Simulation summary

| Crystal | Space group | Case | Functional | Remark | Result | experiment |
|---|---|---|---|---|---|---|
| W2AlGeSi2 | P4mm | - | DFT-r2SCAN | - | theoretical electronic band gap 0.00 eV | - |
| Ti$_{12}$O$_{25}$ | C2/m, monoclinic | - | DFT-r2SCAN | the magnetic order is undecided | net magnetic moment μ 0.03 μB/atom | - |
| GdBi$_8$Ge$_7$SbTe$_{19}$ | Cm, monoclinic | - | r²SCAN+rVV10 | - | shear modulus of elasticity 20 GPa; elastic modulus (E) 49 GPa | - |
| RbPd$_2$Te$_2$ | I4/mmm, tetragonal | - | r²SCAN+rVV10 | - | heat of formation -0.56 eV/atom | - |
| CaLaAgHgO$_4$ | P2/m, monoclinic | - | DFT-r2SCAN | - | heat of formation -2.14 eV/atom | - |
| VS$_3$ | P2$_1$/m, monoclinic | - | r²SCAN+rVV10 | - | volume per atom 17.8 Å^3/atom | - |
| perovskite CaSnO$_3$ | - | H$_{\mathrm{i}}$ center | derived from HSE06, and from a hydrogen-like model (on r²SCAN's band mass), and from the study of a defect (r²SCAN, against HSE06's band edges) | - | energy of formation of singly positively charged hydrogen with the Fermi energy at the hydrogen donor level 2.25 eV | - |
| RbAg2Se2 | P4/mmm | - | DFT-PBEsol | - | theoretical electronic band gap 0.00 eV | - |
| Co$_3$NiAs$_8$ | Cm, monoclinic | H$_{\mathrm{i}}$ center | DFT-r2SCAN | - | net cell magnetic moment change ΔM for one added H atom 0.00 Bohr magnetons | - |
| LiMg2Pt | Fm-3m | - | DFT-r2SCAN | - | net magnetic moment μ 0.00 μB/atom | - |
| VF$_4$ | Pmna, orthorhombic | - | r²SCAN+U+rVV10 | - | volume per atom 12.1 Å^3/atom | VF4 (P21/c): volume 12.83 Å³/atom (diffraction) |
| BaGe | P2$_1$/c, monoclinic | - | DFT-r2SCAN | - | heat of formation -0.66 eV/atom | - |